First-principles data

Calculations on Al12C3N8 (space group R3m) with r²SCAN yield a volume of 10.8 Å³/atom.
Calculations on LuScSb2 (space group P-3m1) with r2SCAN+rVV10 yield a volume of 27.1 Å³/atom.
With r²SCAN, we obtain for Hf12O23 (space group P1) a volume of 11.8 Å³/atom.
Calculations on Fe4NiSb4 (space group I4/m) with r²SCAN yield a volume of 18.8 Å³/atom.
Calculations on Y4N2Te3 (space group C2/m) with r²SCAN yield a volume of 25.4 Å³/atom.
With r²SCAN, we obtain for Sr10As2S7 (space group P2_1/c) a volume of 29.4 Å³/atom.
With r²SCAN, we obtain for Pd4In3Ga (space group P31) a volume of 17.2 Å³/atom.
With r2SCAN+rVV10, we obtain for Zr2CCl (space group R-3m) a volume of 16.4 Å³/atom.
With r²SCAN, we obtain for Hf5CuSn3 (space group P6_3/mcm) a volume of 20.4 Å³/atom.
With r2SCAN+rVV10, we obtain for Tl2Ga2SiSe6 (space group I4/mcm) a volume of 27.2 Å³/atom.
With r2SCAN+rVV10, we obtain for Mg3Sn2B4 (space group P-3m1) a volume of 14.4 Å³/atom.
Calculations on RhTiVO6 (space group P-42_1m) with r²SCAN yield a volume of 10.3 Å³/atom.
Calculations on C51O (space group R3) with HSEsol yield a volume of 5.6 Å³/atom.
With r²SCAN, we obtain for AcPt4In (space group F-43m) a volume of 19.7 Å³/atom.
Calculations on TiSn6O8 (space group I-4) with r2SCAN+rVV10 yield a volume of 18.8 Å³/atom.
Calculations on BaCaO2 (space group Pnma) with r2SCAN0 yield a volume of 17.4 Å³/atom.
With r²SCAN, we obtain for Ti3Cd2B4 (space group Immm) a volume of 12.1 Å³/atom.
With r2SCAN+rVV10, we obtain for MgNiIn4Al4F30 (space group P-1) (no spin) a volume of 11.9 Å³/atom.
With PBEsol, we obtain for Sr3Bi2Cu2O8 (space group Ccc2) a volume of 15.4 Å³/atom.
Calculations on La2CuGaO6 (space group R-3) with r²SCAN yield a volume of 11.7 Å³/atom.
With r²SCAN, we obtain for TaFe4Al2 (space group R-3m) a volume of 13.0 Å³/atom.
Calculations on CoPd5 (space group Cmmm) with r²SCAN yield a volume of 14.5 Å³/atom.
Calculations on Zr12PdC8Sb8 (space group R-3m) with r²SCAN yield a volume of 18.9 Å³/atom.
Calculations on ThOs2P2 (space group Pnma) with r²SCAN yield a volume of 16.6 Å³/atom.
With r²SCAN, we obtain for Sc2WO6 (space group P2/c) a volume of 10.9 Å³/atom.
With r2SCAN+rVV10, we obtain for CsLi2TlTiO4 (space group Pbam) a volume of 15.2 Å³/atom.
With r2SCAN+rVV10, we obtain for SbAsPCl13 (space group Cmc2_1) a volume of 28.1 Å³/atom.
Calculations on Zr19VSb12N3Te (space group P312) with r²SCAN yield a volume of 20.5 Å³/atom.
Calculations on Zn4Ga2TaSbN8 (space group Pm) with r²SCAN yield a volume of 12.4 Å³/atom.
Calculations on Ba5Sb2O2 (space group P4/mmm) with r2SCAN+rVV10 yield a volume of 33.1 Å³/atom.
Calculations on Be4N2S (space group Fd-3m) with r2SCAN+rVV10 yield a volume of 8.5 Å³/atom.
Calculations on lithium niobate-type magnesium metagermanate with r²SCAN yield a volume of 9.5 Å³/atom. Measurements on MgGeO3 (C2/c) find a volume of 10.88 Å³/atom (293 K, diffraction).